DFT results

ordered Sn0.25Si0.25Ge0.5 (space group P-4m2, #115), +2.4% [001] uniaxial strain by GFN1-xTB (tight binding) -> volume 25.6 Å³ per atom
LiNa5Te6 (space group P-62m, #189) by PET-OMat-S (machine-learned potential) -> lowest zone-center optical phonon frequency (negative if imaginary) 11.48 cm^-1
Al6TaTi (space group Cmmm, #65), (001) biaxial strain, ε = +3% by EAM (force field) -> volume 17.5 Å³ per atom
AlGaCu2O4 (space group C2/m, #12) by DFT-PBE -> static k value 10.1
CuPt-ordered InGaSb2 (space group R3m) by DFT-PBE -> volume 33.3 Å³ per atom
NbTaLi2O6 (space group R3, #146), +3.6% [0001] uniaxial strain by DFT-PBEsol -> volume 10.7 Å³ per atom
NiPdCoMn (space group Pmm2, #25), (001) biaxial strain, ε = +3% by DFT-PBEsol -> mean density of states in a window of roughly ±0.2 eV centred on EF 0.847 states/eV per atom, Fermi-surface average of vF 2.820 10⁵ m/s, degree of spin polarisation around EF -49.68 %, maximum local spin moment 3.428 μB, mean in-plane normal stress in the tension-positive convention 9.873 GPa
NbLiNaSe2 (space group P3m1, #156) by DFT-r2SCAN (remark: doubtful: it includes the strain energy of another functional's geometry) -> formation energy per atom -0.81 eV atom⁻¹
Fe2RbS3 (space group Cmcm, #63), +1.6% [100] uniaxial strain by DFT-PBEsol -> net magnetic moment μ 0.15 μB per atom
IrSi (space group P2_13, #198) by DFT-r2SCAN -> GH 94.21 GPa, VRH Young's modulus 253.1 GPa, elastic stiffness coefficient c11 389.0 GPa, elastic stiffness coefficient c12 209.6 GPa, elastic stiffness coefficient c44 97.33 GPa
B4P2AsSb (space group Cm) by DFT-r2SCAN -> polycrystalline transverse sound velocity 5.394 km s⁻¹, θD^el 736.6 K
GeSnO3 (space group Pm-3m, #221) by PW91 -> computed Eg^dir 2.452 eV
Mg2Li2CO (space group R3m, #160) by DFT-PBEsol -> GH 50.89 GPa, VRH Young's modulus 125.3 GPa, elastic stiffness coefficient c11 151.3 GPa, elastic stiffness coefficient c12 47.01 GPa, elastic stiffness coefficient c13 46.20 GPa, elastic stiffness coefficient c33 121.4 GPa
willemite-II Si3N4 (space group I-43d), -1.2% biaxial strain in the (111) plane by PET-OMAD-S (machine-learned potential) -> volume 9.4 Å³ per atom [observed: unstrained Si3N4 (P63/m): volume = 10.40 Å³/atom (295 K, diffraction)]
ZnO (space group P6_3/mmc, #194) by PBEsol+D3 -> volume 12.8 Å³ per atom [observed: ZnO (P63mc): volume = 11.90 Å³/atom (293 K, diffraction)]
Ga7As6Sb (space group I-4m2, #119) by DFT-r2SCAN (remark: doubtful: it includes the strain energy of another functional's geometry) -> formation energy per atom -0.41 eV atom⁻¹
α-SnS (space group Pnma, #62), +3% (100) biaxial strain, out-of-plane dimension fixed by rev-vdW-DF2 -> avg. NN distance rNN 2.652 angstrom, minimum distance from Sn to its nearest neighbors 2.652 angstrom, longest Sn bond length in the first coordination shell 2.715 angstrom
BiSnSbTe4, free-standing 2D crystal by DFT-PBEsol (remark: doubtful) -> hole effective mass (harmonic mean over directions) 0.194 m0
LaYGa2O6 (space group P4/mmm) by DFT-PBE -> computed Eg^dir 3.552 eV
Hg2AsI (space group R3m), +0.8% biaxial strain in the (0001) plane by DFT-PBE -> computed electronic band gap 0.00 eV
Au2ZnSiH8 (space group P3m1) by DFT-r2SCAN (remark: doubtful) -> mean density of states in a window of roughly ±0.4 eV centred on EF 0.130 states/eV per atom
Ag2S (space group Cmcm, #63), (100) biaxial strain, ε = +1.2% by DFT-PBEsol -> volume 19.6 Å³ per atom [observed: unstrained Ag2S (P21/c): volume = 18.93 Å³/atom (diffraction)]
B4SbAs2P (space group P-42m, #111) by PET-OMat-S (machine-learned potential) -> elastic stiffness coefficient c44 123.8 GPa, νH 0.158, empirical Vickers hardness estimate 16.32 GPa, vL (polycrystal) 7.314 km s⁻¹, polycrystalline transverse sound velocity 4.661 km s⁻¹, θD^el 626.5 K
Hf3WO8 (space group C2/m, #12) by DFT-PBEsol -> volume 12.1 Å³ per atom
Tl2CaSi2 (space group P4mm, #99), +1% (110) biaxial strain, out-of-plane dimension fixed by revPBE+D3(BJ) (remark: doubtful) -> mean density of states in a window of roughly ±0.2 eV centred on EF 0.260 states/eV per atom
Pb2Si2Se3Te3 (space group Cm, #8) by rVV10 -> volume 29.3 Å³ per atom
MnCs2S2 (space group Ibam, #72), +1% [001] uniaxial strain by DFT-PBE -> net magnetic moment μ 1.00 μB per atom
SnGaFe6 (space group P-6m2, #187) by DFT-PBE -> cell parameter a 5.315 angstrom, c lattice constant 4.272 angstrom, volumetric mass density 8.317 g/cc, avg. NN distance rNN 2.534 angstrom, minimum distance from Fe to its nearest neighbors 2.448 angstrom, longest Fe bond length in the first coordination shell 2.867 angstrom
W3Ti2HfN6 (space group P3m1, #156) by PET-OMat-S (machine-learned potential) -> formation energy per atom -0.87 eV atom⁻¹
wurtzite ZnS by HSE03 -> computed electronic band gap 3.32 eV [observed: band gap = 3.91 eV (2H, 2 K, gap at Gamma)]
NiFe3B2 (space group Fmm2, #42), under +2.4% shear between [100] and [010] by DFT-PBEsol -> avg. NN distance rNN 2.110 angstrom, minimum distance from B to its nearest neighbors 2.082 angstrom, longest B bond length in the first coordination shell 2.150 angstrom
VN (space group P6_3mc, #186) by PET-MAD-S 1.6 (machine-learned potential) -> elastic stiffness coefficient c44 44.56 GPa, νH 0.418, vL (polycrystal) 7.423 km s⁻¹, polycrystalline transverse sound velocity 2.785 km s⁻¹, θD^el 427.5 K [observed: VN (Fm-3m): Poisson's ratio = 0.256 (film, VRH average of measured elastic constants); VN (NaCl type, Fm-3m): Debye temperature = 527 K (298 K, diffraction, X-ray Debye-Waller factors)]